* L21 AlCu2Ti: LDA bulk modulus 164 GPa
* Mo2PbAg2O8 [R-3m, No. 166]: OFR2 hole mass (harmonic mean over directions) 0.823 m_e
* Zr3Ru2Cu [P4/mmm]: MACE-MPA-0 (machine-learned potential) (remark: without LO-TO splitting) top optical phonon 201 cm-1
* PdMnP [Pmmn, No. 59], AFM ↑↑↓↓: LDA+SOC theoretical band gap 0.0 eV
* InB3N4 [Amm2, No. 38]: r2SCAN theoretical smallest direct gap 0.982 eV
* Ga5InAsSb5 [P3m1, No. 156]: PBEsol energy of formation -0.1 eV/atom
* Fe5Ge2 [Ibam], -1% biaxial strain in the (001) plane: r2SCAN (remark: doubtful: it relaxed to a cell whose proportions differ from the given one's by over 8%) density of states within about 0.4 eV of the Fermi level 0.591 states/eV per atom, spin polarisation near the Fermi level -39.99 %, largest spin moment on one atom 2.809 μB, energy relative to the unstrained cell 2.338 meV/atom, mean in-plane stress, positive in tension -2.628 GPa
* C4OS5 [Pc, No. 7]: LDA hole mass (harmonic mean over directions) 2.132 m_e
* BaSiN2O8 [C2/m]: HSE06+BSE binding energy of the lowest direct exciton 1.418 eV, energy of the lowest bright exciton 4.856 eV, refractive index at 589 nm with excitons 1.817
* Co5W [Cmmm, No. 65]: r2SCAN energy of formation 0.1 eV/atom
* Sc3Pd2Zn3Ga [P-6]: MACE-MPA-0 (machine-learned potential) (remark: without LO-TO splitting) top optical phonon 203 cm-1
* MnCu4ZnAlGa [P4/mmm]: LDA density of states within about 0.2 eV of the Fermi level 0.372 states/eV per atom, spin polarisation near the Fermi level -10.70 %, largest spin moment on one atom 2.934 μB
* C12H4I4O2S4 [P-1], +1% biaxial strain in the (100) plane: r²SCAN+rVV10 volume 17 Å³/atom; vs measured: unstrained C12H4I4O2S4 (P-1): volume 17.76 Å³/atom (300 K, diffraction)
* cesium dibromoiodide (CsIBr2) [P63/mmc, No. 194]: PBEsol (remark: without LO-TO splitting) top optical phonon 207 cm-1
* Fe2CuIO6 [R3, No. 146], in the CuNi2IO6 lattice: PBEsol density of states within about 0.2 eV of the Fermi level 0.532 states/eV per atom, spin polarisation near the Fermi level -92.25 %, largest spin moment on one atom 3.446 μB
* paramelaconite (Cu4O3), uniaxial strain ε = +1.5% along [100]: PBEsol (remark: doubtful) energy relative to the unstrained cell 0.774 meV/atom, uniaxial stress, positive in tension 1.426 GPa
* HfZrPtS3Se3 [Cm]: LDA theoretical band gap 0.6 eV
* CrTi3Zr2 [R-3m, No. 166]: r2SCAN density of states within about 0.2 eV of the Fermi level 1.049 states/eV per atom, spin polarisation near the Fermi level -2.94 %, largest spin moment on one atom 2.887 μB
* SrMgS2O8 [R-3]: SevenNet-l3i5 (machine-learned potential) elastic constant C44 31.47 GPa, Poisson's ratio (Hill average) 0.246, longitudinal speed of sound in a polycrystal 5.250 km/s, transverse speed of sound in a polycrystal 3.045 km/s, elastic Debye temperature 436.0 K
* Sn6Ge5Si [P3m1], -0.8% biaxial strain in the (0001) plane: r2SCAN volume 28 Å³/atom
* TiSnPtS6 [P3m1], +1.6% biaxial strain in the (0001) plane: ωB97X theoretical band gap 5.2 eV
* Ir2SrB2 [Fddd, No. 70]: PBEsol+SOC density of states within about 0.2 eV of the Fermi level 0.185 states/eV per atom
* AuPt2Sr6 [P-31m, No. 162]: PET-OMat-S (machine-learned potential) energy of formation -0.6 eV/atom
* Al4N2PAs [Cm, No. 8], in the Ga4N2PAs lattice: r2SCAN density of states within about 0.2 eV of the Fermi level 0.063 states/eV per atom